Computed values

| crystal | space group | system | theory | result | experiment |
|---|---|---|---|---|---|
| SrBeF4 | Pna2_1, #33 | - | DD-r²SCANH with spin-orbit coupling | computed band-gap energy 13.74 eV | - |
| Li2TiS3 | C2/m, #12 | - | HSE06 | computed band-gap energy 1.60 eV | - |
| Sn2TeBr2 | P-3m1, #164 | - | r²SCAN, of the electrons alone, at long wavelengths | birefringence δ 0.904; refractive index (RI) 3.086 | - |
| NaAl(SO4)2 | P-3 | - | PBEsol, harmonic | PBEsol frequency of the lowest zone-center optical mode (imaginary given as negative) -46 cm⁻¹; highest Γ-point phonon frequency without LO-TO splitting (PBEsol) 1277 cm⁻¹; minimum phonon wavenumber over wave vectors that double the unit cell (DFT-PBEsol, negative when imaginary) -49 cm⁻¹; PBEsol frequency of the most unstable phonon mode (negative, or 0 if no mode is unstable) -49 cm⁻¹; PBEsol highest phonon frequency ω_max 1281 cm⁻¹ | - |
| NaCdSb | P6_3mc, #186 | - | HSE06 | computed band-gap energy 0.43 eV | - |
| YHg | Pm-3m, #221 | - | r2SCAN | r2SCAN plasma frequency 4.87 eV; r2SCAN resistivity of a square wire of width 8 nm at 300 K 43.4 μΩ-cm; ρph(77 K) from Ziman's formula with r2SCAN 7.08 μΩ-cm; phonon-limited temperature coefficient of resistivity α (r2SCAN, 300 K) 0.34 % per K; Drude mean free time of electrons at 300 K from the r2SCAN functional 6.5 fs; resistivity anisotropy ρ_max/ρ_min (r2SCAN) 1 | - |
| nadorite (PbSbO2Cl) | - | - | r2SCAN | crystal density 6.93 g/cm³; energy relative to competing phases -53 meV atom⁻¹; atomisation energy per atom 3.92 eV atom⁻¹ | density = 7.02 g/cm³ (nadorite) |
| Nb2ZnC | P6_3/mmc, #194 | - | phonons alone in PBEsol, at 300 K | 300 K mean free path of conduction electrons 6.4 nm | - |
| RbBi2F7 | Cmm2, #35 | - | PBE | ΔHf -2.52 eV atom⁻¹ | - |
| C14 CaAl2 | P63/mmc | - | r2SCAN | cell volume per atom 21.3 A^3/atom | CaAl2 (Fd-3m): volume = 21.49 Å³/atom (diffraction) |
| ZnH4C4O4 | C2, #5 | - | r2SCAN | average screening-induced shift of the carbon 1s level 1.77 eV | - |
| CaCdO2 | R-3m, #166 | - | r2SCAN | crystal density 5.75 g/cm³; energy relative to competing phases -5 meV atom⁻¹; atomisation energy per atom 4.46 eV atom⁻¹ | - |
| K2Be2TeS4 | C2/m, #12 | - | HSE06 | computed band-gap energy 2.53 eV | - |
| Mg9Pd2Pb | P4/mmm, #123 | - | r2SCAN | cell volume per atom 20.6 A^3/atom | - |
| Ca4CdO5 | P4/nmm, #129 | - | r2SCAN | crystal density 4.30 g/cm³; energy relative to competing phases 6 meV atom⁻¹; atomisation energy per atom 5.19 eV atom⁻¹ | - |
| NiRhIr | Imm2, #44 | element: Ni | r2SCAN | average screening-induced shift of the nickel 2p3/2 level -0.48 eV | - |